{"formula": "orthorhombic NaInTe₂", "sg": "No. 72", "case": "without spin polarization", "xc": "r²SCAN+rVV10", "cell volume per atom [Å3/atom]": 30.9, "experimental value": "NaInTe2 (I4/mcm): volume = 31.53 Å³/atom (diffraction)"}
{"formula": "Heusler Co₂NbGa", "xc": "r²SCAN", "cell volume per atom [Å3/atom]": 13.0, "experimental value": "volume = 13.17 Å³/atom (diffraction)"}
{"formula": "tetragonal ThMo₂Si₂C", "sg": "No. 123", "xc": "r²SCAN", "cell volume per atom [Å3/atom]": 16.0}
{"formula": "orthorhombic MgHg₂Se₃", "sg": "No. 44", "xc": "r²SCAN+rVV10", "cell volume per atom [Å3/atom]": 27.9}
{"formula": "orthorhombic Ba₄AsBr₅", "sg": "No. 71", "xc": "r²SCAN+rVV10", "cell volume per atom [Å3/atom]": 39.6}
{"formula": "YNi2", "sg": "Fd-3m", "xc": "r²SCAN", "cell volume per atom [Å3/atom]": 15.1, "experimental value": "volume = 15.43 Å³/atom (diffraction)"}
{"formula": "tetragonal LiTiO₂", "sg": "No. 141", "xc": "r²SCAN", "cell volume per atom [Å3/atom]": 8.6}
{"formula": "Zr5Al3N", "sg": "P63/mcm", "xc": "LDA", "cell volume per atom [Å3/atom]": 17.5}
{"formula": "sphalerite zinc telluride", "xc": "r²SCAN", "cell volume per atom [Å3/atom]": 28.6, "experimental value": "volume = 28.22 Å³/atom (diffraction)"}
{"formula": "orthorhombic ThMoSi₂", "sg": "No. 62", "xc": "r²SCAN", "cell volume per atom [Å3/atom]": 19.1}
{"formula": "Ni7B3", "sg": "P63mc", "xc": "r²SCAN", "cell volume per atom [Å3/atom]": 8.9}
{"formula": "B1 lead(II) selenide", "xc": "r²SCAN+rVV10", "cell volume per atom [Å3/atom]": 28.9, "experimental value": "volume = 28.45 Å³/atom (120 K, diffraction)"}
{"formula": "Sr3Al2O6", "sg": "P21/c", "xc": "r²SCAN", "cell volume per atom [Å3/atom]": 14.1}
{"formula": "tetragonal ThCoSi₃", "sg": "No. 107", "xc": "r²SCAN", "cell volume per atom [Å3/atom]": 16.3}
{"formula": "Ca2LaPt2", "sg": "P21/m", "xc": "r²SCAN", "cell volume per atom [Å3/atom]": 27.9}
{"formula": "chalcopyrite CuBSe2", "sg": "I-42d", "xc": "r²SCAN", "cell volume per atom [Å3/atom]": 16.9}